Computed values

C7H9N [Fdd2, No. 43]
functional: r2SCAN+D3(BJ)
remark: doubtful
mean electron effective mass: 2.71 electron masses

C5 Fe1 S5 [C2/c, No. 15]
functional: r2SCAN
remark: doubtful: it includes the strain energy of another functional's geometry
formation energy: 0.6 eV per atom

Al1 Ni1 Rh1 [Fmmm, No. 69]
functional: PBEsol
density: 7.064 g/cm³
mean distance to the nearest neighbour: 2.434 Å
lattice constant a: 5.250 Å
lattice constant b: 7.731 Å
lattice constant c: 8.738 Å
mean distance from the Ni site to its 9 nearest neighbours: 2.645 Å

PuCl3 (plutonium trichloride), two-dimensional crystal
functional: LDA+U+SOC
net magnetic moment: 1.2 μB per atom

GeSe (germanium selenide) [P6_3mc, No. 186]
functional: LDA
volume: 26 Å³ per atom
experiment: GeSe (Pnma): volume 22.57 Å³/atom (diffraction)

C4H3IN2 [P2_1/c, No. 14], on the lattice of C4H3BrN2
functional: ωB97X
theoretical smallest direct gap: 8.368 eV

BaZnO2 (barium zincate) [P4/nmm, No. 129]
functional: r2SCAN
lattice constant a: 3.955 Å
lattice constant c: 7.743 Å
density: 6.435 g/cm³
mean distance to the nearest neighbour: 2.171 Å

Br2 Cl2 Li2 Mg1 [Cmmm, No. 65]
functional: PBEsol
mean electron effective mass: 0.33 electron masses